Simulation summary

delta′-NNb (P6₃/mmc) was studied in DFT (r2SCAN), where its V/N equals 10.7 Å3/atom. Experimentally, it has a volume of 10.55 Å³/atom (diffraction).

monoclinic MoPtSe₄ (P2/m) (at 1 GPa) was studied in rev-vdW-DF2, where its V/N equals 20.8 Å3/atom.

Within DFT (PBE), alpha-Fe is found to have a V/N of 11.5 Å3/atom. Experiment gives it a volume of 11.78 Å³/atom (diffraction).

Within PET-OMAD-S (machine-learned potential), trigonal N₃Nb₂Ti (P3̄m1) is found to have a V/N of 10.1 Å3/atom.

Within PET-OMat-S (machine-learned potential), monoclinic Ge₂Ni₃PdSi₂ (Pm) is found to have a V/N of 13.7 Å3/atom.

orthorhombic Ca₂Cl₅Hf₂Si (Immm) was studied in PET-OMAD-S (machine-learned potential), where its V/N equals 22.2 Å3/atom.

monoclinic AlGa₂LuO₆ (Cm) (at 3 GPa) was studied in MACE-MPA-0 (machine-learned potential), where its V/N equals 11.7 Å3/atom.

YPb3 (Pm-3m) was studied in DFT (PBEsol), where its V/N equals 27.8 Å3/atom. Experimentally, YPb3 (Pm-3m) has a volume of 27.89 Å³/atom (diffraction).

Within PET-MAD-S 1.6 (machine-learned potential), orthorhombic Ge₅Si (Imm2) is found to have a V/N of 22.4 Å3/atom.

Within DFT (PBE), trigonal Cu₂GaO₄Sc (P3̄m1) is found to have a V/N of 12.3 Å3/atom.

Within DFT (PBE), tetragonal BaO₃Ti (-1% [001] uniaxial strain) is found to have a V/N of 13.4 Å3/atom. In the lab, unstrained BaO3Ti (P4mm) shows a volume of 12.86 Å³/atom (diffraction).

Within PBE+U, monoclinic Mn₂O₇W₂ (C2/m) is found to have a V/N of 13.9 Å3/atom.

tetragonal LaMgO₄Y (I4mm) was studied in DFT (r2SCAN), where its V/N equals 12.7 Å3/atom.

monoclinic O₉Pb₃Ti₂Zr (Pm) was studied in DFT (r2SCAN), where its V/N equals 13.4 Å3/atom.

Within SevenNet-0 (machine-learned potential), orthorhombic IrNiPtRu (Pmmm) is found to have a V/N of 13.8 Å3/atom.

wurtzite AlP (P6₃mc) (-2% [11̄00] uniaxial strain) was studied in DFT (PBEsol), where its V/N equals 20.3 Å3/atom.